compound & space group & system & method & remark & result & measured \\
\hline
Cr3 Ge1 & Pm$\bar{3}$m, cubic & - & HSE06 & without LO-TO splitting & highest phonon wavenumber at q = 0 (without LO–TO splitting) 306 cm-1 & - \\
MgLaScCd & F-43m & - & vdW-DF2 & doubtful: it includes the strain energy of another functional's geometry & formation enthalpy -0.16 eV per atom & - \\
Al3 As5 Ga2 & R3m, rhombohedral & - & rev-vdW-DF2 & - & calculated smallest direct gap 1.001 eV & - \\
Bi2 Cu1 O2 Y2 Zn1 & P$\bar{4}$m2, tetragonal & - & GGA-PBEsol & without LO-TO splitting & highest phonon wavenumber at q = 0 (without LO–TO splitting) 492 cm-1 & - \\
Cd3SnS3Se & R3m & - & HSE06 & - & volume per atom 22.0 Å³ per atom & - \\
B6 Hf2 Sc1 & P6/mmm, hexagonal & - & r²SCAN & - & volume per atom 9.9 Å³ per atom & - \\
TaW & Cmme & - & LAK & - & calculated energy gap 0.00 eV & - \\
O2 Te1 & Fdd2, orthorhombic & shear strain of +3% between the [100] and [010] directions & r²SCAN & without LO-TO splitting & highest phonon wavenumber at q = 0 (without LO–TO splitting) 764 cm-1 & unstrained O2 Te1 (P43212): highest zone-centre phonon = 786 cm⁻¹ (single crystal, 85 K, Raman scattering) \\
Au1 Bi1 Ge1 & P3m1, trigonal & - & GGA-PBEsol & - & volume per atom 23.3 Å³ per atom & - \\
AgTaCl6 & R-3 & at 0.5 GPa & PET-OMAD-S (machine-learned potential) & - & volume per atom 23.6 Å³ per atom & - \\
CuIn2 & R-3m & - & PET-MAD-S 1.6 (machine-learned potential) & without LO-TO splitting & highest phonon wavenumber at q = 0 (without LO–TO splitting) 175 cm-1 & - \\
L12 Cu$_{3}$Al & Pm$\bar{3}$m, cubic & - & MS2 & - & formation enthalpy -0.20 eV per atom & Cu3Al (phase not stated): formation enthalpy = -16.8 kcal/mol (298 K) \\